crystal & symmetry & system & theory & remark & result & experiment \\
\hline
C1 N1 Zr3 & No. 161 & - & PBEsol & - & near-Fermi-level density of states (DOS, window half-width ≈ 0.4 eV) 0.606 states/eV per atom & - \\
Au1 Ge1 Sc1 & No. 186 & - & PBEsol & doubtful: the average over energy may be far from the value at the Fermi level itself, and can even change the other way & near-Fermi-level density of states (DOS, window half-width ≈ 0.4 eV) 0.348 states/eV per atom & - \\
B2 MnHg & - & - & r2SCAN & - & near-Fermi-level density of states (DOS, window half-width ≈ 0.4 eV) 0.460 states/eV per atom; max. atomic spin moment m$_s$ 4.220 μB & ordered moment = 3.7 μB (powder, for Mn, neutron diffraction) \\
C1 Cl1 Ga1 & No. 164 & point defect Cl$_{\mathrm{C}}^{0}$, 24-atom cell & rev-vdW-DF2 & - & near-Fermi-level density of states (DOS, window half-width ≈ 0.4 eV) 0.106 states/eV per atom & - \\
HfNb2Mo3N6 & P-6m2 & - & PBE & - & near-Fermi-level density of states (DOS, window half-width ≈ 0.4 eV) 0.466 states/eV per atom & - \\
Bi1 O3 Ru1 & No. 161 & - & r2SCAN & - & near-Fermi-level density of states (DOS, window half-width ≈ 0.4 eV) 0.659 states/eV per atom & - \\
Pd1 Te2 & No. 12 & - & PBE & - & near-Fermi-level density of states (DOS, window half-width ≈ 0.4 eV) 0.494 states/eV per atom; direction-averaged Drude plasma frequency 5.415 eV; directionally averaged resistivity–mean free path product 13.44 10⁻¹⁶ Ω m² & Pd1 Te2 (P-3m1): plasma energy = 4.5 eV (roughly, in the basal plane, at a low temperature, from the optical conductivity's spectral weight, on a single crystal) \\
TaSiAs & P4/nmm & Zr substituting for Ta, 12.5% Zr & PBEsol & - & near-Fermi-level density of states (DOS, window half-width ≈ 0.4 eV) 0.244 states/eV per atom & - \\
CSi7 & P-4m2 & Mg substituting for Si (site 2 of 4), 1 in 28 & PW91 & doubtful & near-Fermi-level density of states (DOS, window half-width ≈ 0.4 eV) 0.133 states/eV per atom & - \\
Mo1 N2 Ta1 & No. 156 & point defect Mo$_{\mathrm{Ta}}^{0}$ (site 1 of 2), 32-atom cell & PBEsol & - & near-Fermi-level density of states (DOS, window half-width ≈ 0.4 eV) 0.380 states/eV per atom & - \\
ordered Hf$_{0.25}$Ti$_{0.75}$Si$_2$ & No. 21 & point defect Mg$_{\mathrm{Ti}}$ (site 2 of 2), 1 in 6 & PBE & - & near-Fermi-level density of states (DOS, window half-width ≈ 0.4 eV) 0.345 states/eV per atom & - \\
B2 Os2 Th1 & No. 70 & - & LDA & - & near-Fermi-level density of states (DOS, window half-width ≈ 0.4 eV) 0.353 states/eV per atom & - \\
Ga4 Ti5 & No. 193 & - & LDA & - & near-Fermi-level density of states (DOS, window half-width ≈ 0.4 eV) 1.060 states/eV per atom & - \\
Ge1 Nb1 Si3 Ti1 & No. 21 & - & r2SCAN+D3(BJ)-ATM & - & near-Fermi-level density of states (DOS, window half-width ≈ 0.4 eV) 0.270 states/eV per atom & - \\
Al4 C5 Hf2 & No. 166 & point defect Va$_{\mathrm{C}}^{0}$ (next to 6 Hf), 33-atom cell & PBE & - & near-Fermi-level density of states (DOS, window half-width ≈ 0.4 eV) 0.165 states/eV per atom & - \\
C5 Hf3 Nb1 Ti1 & No. 8 & point defect Va$_{\mathrm{C}}^{0}$ (site 4 of 5), 30-atom cell & optB88-vdW & - & near-Fermi-level density of states (DOS, window half-width ≈ 0.4 eV) 0.246 states/eV per atom & - \\
Ba3TaTi2O9 & P4/mmm & neutral O vacancy (site 4 of 4), 30-atom cell & PBE & - & near-Fermi-level density of states (DOS, window half-width ≈ 0.4 eV) 0.329 states/eV per atom & - \\
GeScBiSe2Te2 & Pmm2 & - & PBEsol & doubtful & near-Fermi-level density of states (DOS, window half-width ≈ 0.4 eV) 0.137 states/eV per atom & - \\
LaY & P3m1 & - & rSCAN & - & near-Fermi-level density of states (DOS, window half-width ≈ 0.4 eV) 1.474 states/eV per atom & - \\
ordered TaAs$_{0.5}$P$_{0.5}$ & No. 44 & - & PBE & - & near-Fermi-level density of states (DOS, window half-width ≈ 0.4 eV) 0.191 states/eV per atom & - \\
δ-MoN & No. 186 & - & LDA & - & near-Fermi-level density of states (DOS, window half-width ≈ 0.4 eV) 0.407 states/eV per atom & - \\
Mo2 Re1 S8 Ti1 & No. 25 & - & optB88-vdW & - & near-Fermi-level density of states (DOS, window half-width ≈ 0.4 eV) 0.451 states/eV per atom & - \\
B2 TaW & - & point defect Va$_{\mathrm{W}}^{0}$, 32-atom cell & BLYP & - & near-Fermi-level density of states (DOS, window half-width ≈ 0.4 eV) 0.766 states/eV per atom & - \\
NiAs-type CrSb & No. 194 & (11-20) facet, 8.0 Å film & PBE & - & near-Fermi-level density of states (DOS, window half-width ≈ 0.4 eV) 0.618 states/eV per atom; spin polarization P close to the Fermi level 42.56 %; max. atomic spin moment m$_s$ 3.311 μB & - \\